DFT results

Ca2ScAsO6 (space group I4/m); CHGNet 0.3.0+D3(BJ) (machine-learned potential); average volume per atom: 11.4 A^3/atom
3R-MoS2 (space group R3m), +1.2% uniaxial strain along [11-20]; WC; computed band-gap energy: 0.70 eV
SiSn (space group C2/c, #15); optB86b-vdW; near-Fermi-level density of states (DOS, window half-width ≈ 0.2 eV): 0.243 states/eV per atom
Cd7S6Se (space group R3m); PBE; average volume per atom: 26.6 A^3/atom
AlGaN₂ (space group P3m1, #156), +1.5% isotropic strain within the (0001) plane; PBE; out-of-plane strain normal to (0001): -0.699 %
cubic barium titanate; PBEsol (remark: without LO-TO splitting); maximum zone-center phonon frequency (no LO-TO splitting): 464 cm⁻¹ [experimental value: BaTiO3 (tetragonal perovskite, P4mm): highest zone-centre phonon 520 cm⁻¹ (powder, 300 K, Raman spectroscopy)]
CdSSeZn (space group P3m1, #156); PET-OMat-S (machine-learned potential); G_Hill: 20.77 GPa; aggregate Young's modulus Y (VRH): 55.02 GPa; elastic constant C11: 76.34 GPa; elastic constant C12: 38.99 GPa; elastic constant C13: 34.67 GPa; elastic constant C33: 104.6 GPa
CrNb₂Si₆ (space group C222, #21); PBE; bulk elastic modulus: 180 GPa
Cl₂CrGaS₂, free-standing 2D crystal; r2SCAN (remark: doubtful); electron affinity χ: 5.80 eV
S₃Se₇Sn₅ (space group P3m1, #156), -1.5% isotropic strain within the (0001) plane; LDA; average volume per atom: 23.4 A^3/atom
BiPb (space group C2/m, #12); PET-OMAD-S (machine-learned potential) (remark: doubtful: it relaxed to a cell whose proportions differ from the given one's by over 8%); average volume per atom: 32.9 A^3/atom
Bh-ordered CoPt, external pressure of 8 GPa; LDA; average volume per atom: 12.4 A^3/atom [experimental value: CoPt (P4/mmm) at ambient pressure: volume 13.34 Å³/atom (diffraction)]